DFT-PBE gives PbSi2CGe2 in P3m1 a volume of 19.0 Å³/atom.
DFT-PBE gives CuZnMg in Imma, No. 74 a volume of 15.6 Å³/atom.
CHGNet 0.3.0 (machine-learned potential) gives PbNaKN2 in P-4m2, No. 115 (under uniaxial strain of +1.5% in the [110] direction) a volume of 21.0 Å³/atom.
DFT-PBE gives SnNiSe in P2_13, No. 198 (biaxial ε∥ = -2%, (111) plane) a volume of 18.6 Å³/atom.
PBE+D3 predicts that Sb in P63/mmc has a volume of 30.1 Å³/atom. As measured, it has a volume of 25.11 Å³/atom (diffraction).
DFT-PBE predicts that fcc Al has a volume of 16.5 Å³/atom. In the lab, Al (Fm-3m) shows a volume of 16.60 Å³/atom (diffraction).
GFN1-xTB (tight binding) predicts that SnGe2 in P-6m2, No. 187 (biaxial ε∥ = +1%, (0001) plane) has a volume of 27.3 Å³/atom.
PET-OMAD-S+D3(BJ) (machine-learned potential) predicts that ZnGeN2 in P3m1, No. 156 has a volume of 11.3 Å³/atom. Experiment gives ZnGeN2 (Pna21) a volume of 11.40 Å³/atom (diffraction).
DFT-r2SCAN predicts that SnZnPt2 in F-43m, No. 216 has a volume of 16.6 Å³/atom.
revPBE gives L12 AuPd3 in Pm-3m a volume of 16.4 Å³/atom.
DFT-PBEsol gives AlGa2Sb3 in P6_3mc, No. 186 a volume of 28.8 Å³/atom.
PET-MAD-S 1.6 (machine-learned potential) predicts that In3P2As in P3m1, No. 156 has a volume of 26.6 Å³/atom.
PET-OMat-S (machine-learned potential) gives NiFeB2 in Amm2, No. 38 (biaxial ε∥ = +0.5%, (001) plane) a volume of 8.0 Å³/atom.
vdW-DF-C09 predicts that RuReV2 in Fm-3m, No. 225 has a volume of 13.5 Å³/atom.
MACE-MPA-0 (machine-learned potential) gives GeSb2O6 in P-31m, No. 162 a volume of 14.0 Å³/atom.
DFT-PBE gives Mn2PAs in Pmc21 (-1.5% biaxial strain in the (001) plane) a volume of 12.9 Å³/atom.
DFT-PBE predicts that ZrTiO4 in I-4m2 has a volume of 13.1 Å³/atom.
Tersoff (force field) gives ordered Si0.5Ge0.5 in Pmma, No. 51 (biaxial ε∥ = +1%, (010) plane) a volume of 21.6 Å³/atom.
RPBE predicts that NaCl-type HfC (at a pressure of 3 GPa) has a volume of 12.6 Å³/atom.
PET-OMat-S (machine-learned potential) gives MgCu2SiSe4 in Pmn21 (-1.5% uniaxial strain along [100]) a volume of 22.4 Å³/atom. In experiments on unstrained MgCu2SiSe4 (Pmn21), the volume is 21.98 Å³/atom (293 K, diffraction).
DFT-PBE gives ordered In0.25Ga0.25Al0.5N in Cm, No. 8 (biaxial ε∥ = -2%, (001) plane) a volume of 12.0 Å³/atom.
PBE+U gives VPbLiF6 in P-31c, No. 163 a volume of 14.6 Å³/atom.
MACE-MPA-0 (machine-learned potential) predicts that Y3Ga2N5 in R-3m has a volume of 12.8 Å³/atom.
GFN1-xTB (tight binding) predicts that GeSi2 in Imm2, No. 44 has a volume of 22.7 Å³/atom.
DFT-PBE gives Pd6GeSi2 in P-6 (+2% uniaxial strain along [0001]) a volume of 14.9 Å³/atom.
MACE-MPA-0 (machine-learned potential) gives PdSb2 in Pa-3, No. 205 a volume of 23.6 Å³/atom. Experiment gives it a volume of 22.45 Å³/atom (diffraction).
PBE+D3(BJ) predicts that BiCuSeTe in R3m, No. 160 has a volume of 30.7 Å³/atom.
DFT-PBEsol gives face-centered cubic Co a volume of 10.5 Å³/atom. In experiments on it, the volume is 11.13 Å³/atom (diffraction).
DFT-PBEsol predicts that Hg3Li in P6_3/mmc, No. 194 (biaxial ε∥ = +1.2%, (0001) plane) has a volume of 20.3 Å³/atom.
DFT-r2SCAN gives alpha-HMnO2 (Pmc2₁ symmetry before relaxation) (remark: not the ground state) a volume of 8.8 Å³/atom. Experimentally, HMnO2 (Pnma) has a volume of 8.72 Å³/atom (diffraction).
PBE+U gives Ni2LaCaO5 in P4/mmm, No. 123 a volume of 12.8 Å³/atom.
DFT-PBE gives CuPbOF in P4/nmm, No. 129 a volume of 14.4 Å³/atom.